Calculations on Sr₂MnVO₆ in No. 123 with PBEsol yield a DOS near E_F (about ±0.2 eV) of 0.205 states/eV per atom, a spin polarisation of the electronic states near the Fermi level of -25.15 % and a maximum local spin moment of 2.687 μ_B.
Calculations on LiAgF₂ in No. 123 with PBEsol yield a volume of 13 Å^3/atom.
Calculations on LiInO₂ (lithium indium oxide) in No. 187 with WC yield a harmonic mean of the directional hole effective masses of 1.516 m_e.
Calculations on an isolated sheet of V₂MoO₈ (uniaxial ε = +0.5% along the shortest lattice translation) with r2SCAN yield a m_e* of 0.98 m_e.
With PBE, we obtain for Ti₃VSi₂Ge₂ in No. 47 (biaxially strained by +0.8% in the (001) plane) a volume of 15 Å^3/atom.
With SevenNet-l3i5 (machine-learned potential), we obtain for Mg₄CuGaO₆ in No. 10 (at p = 8 GPa) a volume of 9 Å^3/atom.
Calculations on Hf₃PtS₈ in No. 166 with PET-MAD-S 1.6 (machine-learned potential) yield a volume of 22 Å^3/atom.
Calculations on Zr₃InN₄ in No. 221 with PBE yield an E_f of -1.1 eV atom⁻¹.
Calculations on TiGeC₂ in No. 156 with SevenNet-l3i5 (machine-learned potential) yield a bulk modulus K of 174 GPa.
With PBEsol, we obtain for Mg₃Cd₂O₅ in No. 71 (biaxially strained by +2% in the (001) plane) a harmonic mean of the directional hole effective masses of 1.634 m_e, a strain-induced change in total energy of 7.059 meV per atom and an average in-plane stress (σ_xx + σ_yy)/2 (tensile > 0) of 5.098 GPa.
With PET-OMat-S (machine-learned potential), we obtain for Hf₃Si₃N₈ in No. 146 a volume of 12 Å^3/atom.
Calculations on WTaIr₂Co₄ in No. 38 with PET-OMat-S (machine-learned potential) yield a min. optical phonon freq. at Γ (imag. as negative) of 90.75 cm⁻¹.
With PBE, we obtain for Fe3N4 in Fd-3m (on the lattice of Fe3O4) (remark: doubtful) a DOS near E_F (about ±0.4 eV) of 0.638 states/eV per atom and a spin polarisation of the electronic states near the Fermi level of -18.23 %.
Calculations on an isolated sheet of BP (boron phosphide) with LDA yield an electron affinity (EA) of 4.6 eV.
Calculations on PtCo₂Al₆ in No. 71 with PBEsol yield a volume of 16 Å^3/atom.
With WC, we obtain for a sheet of CdI2 an ionization potential of 6.4 eV.
Calculations on Hf2Zr2N3 in R3m with PBEsol yield an a-axis lattice constant of 3.185 angstrom, a c-axis lattice parameter of 31.60 angstrom, a D_calc of 10.44 g/cm3 and a mean nearest-neighbour distance of 2.242 angstrom.
With rev-vdW-DF2, we obtain for SnMoS4 in P-6m2 (-2.4% biaxial strain in the (0001) plane) an average in-plane stress (σ_xx + σ_yy)/2 (tensile > 0) of -6.073 GPa.
Calculations on AlB3As4 in P-43m (-4.5% biaxial strain in the (001) plane) with LDA yield a harmonic mean of the directional hole effective masses of 0.239 m_e.
With vdW-DF-C09, we obtain for Ag2CuSn in P3m1 (at 10 GPa) a volume of 16 Å^3/atom.
With PBEsol, we obtain for CoNi₂Ge₆ in No. 139 (biaxially strained by -1% in the (001) plane) a volume of 15 Å^3/atom.
Calculations on Sc2GaAlO6 in Cm with MS2 (remark: doubtful: it includes the strain energy of another functional's geometry) yield an E_f of -2.9 eV atom⁻¹.
Experimentally, Au (Fm-3m) has a volume of 16.96 Å³/atom (diffraction). Calculations on Au in Fm-3m with SCAN yield a volume of 17 Å^3/atom.
With rVV10, we obtain for CaGeMoO₆ in No. 149 an E_f of -2.3 eV atom⁻¹.